| Crystal | Space group | Case | Theory | Remark | Result | experimental value |
|---|---|---|---|---|---|---|
| AsCsH | #12 | neutral arsenic-site vacancy, cell size N_atoms = 54 | HSE06 | - | calculated maximum bandgap in the neighbourhood of the Fermi energy 1.410 eV; calculated ε(lowest unoccupied) − ε(highest occupied) 0.000 eV | - |
| Ag2HgSe2 | #2 | - | HSE06 | - | calculated maximum bandgap in the neighbourhood of the Fermi energy 1.478 eV; calculated ε(lowest unoccupied) − ε(highest occupied) 1.478 eV | - |
| wurtzite GaAs | P63mc | B substituting for Ga, 1 in 18 | HSE06 | - | calculated maximum bandgap in the neighbourhood of the Fermi energy 1.257 eV; calculated ε(lowest unoccupied) − ε(highest occupied) 1.257 eV | undoped GaAs (phase not stated): band gap = 1.43 eV (near room temperature) |
| AgInTe2 | Pna21 | - | HSE06 | - | calculated maximum bandgap in the neighbourhood of the Fermi energy 1.035 eV; calculated ε(lowest unoccupied) − ε(highest occupied) 1.035 eV | AgInTe2 (I-42d): band gap = 1.03 eV |
| AsCrSe | #29 | - | HSE06 | - | calculated maximum bandgap in the neighbourhood of the Fermi energy 1.723 eV; calculated ε(lowest unoccupied) − ε(highest occupied) 1.723 eV; highest spin moment of any atom 3.148 Bohr magnetons | - |
| Cd5Se3Te4Zn2 | #1 | - | GW (G0W0 from HSE06) | - | calculated maximum bandgap in the neighbourhood of the Fermi energy 1.733 eV; calculated ε(lowest unoccupied) − ε(highest occupied) 1.733 eV | - |
| CaMo2O4 | Imma | V substituting for Mo, 1 in 8 | HSE06 | doubtful | calculated maximum bandgap in the neighbourhood of the Fermi energy 1.721 eV; calculated ε(lowest unoccupied) − ε(highest occupied) 1.721 eV | - |
| langasite-type Ba3Ga3NbO14Si2 | - | germanium on the silicon site, 1-in-4 replacement | DD-RSH-CAM | - | calculated maximum bandgap in the neighbourhood of the Fermi energy 7.130 eV; calculated ε(lowest unoccupied) − ε(highest occupied) 7.130 eV | - |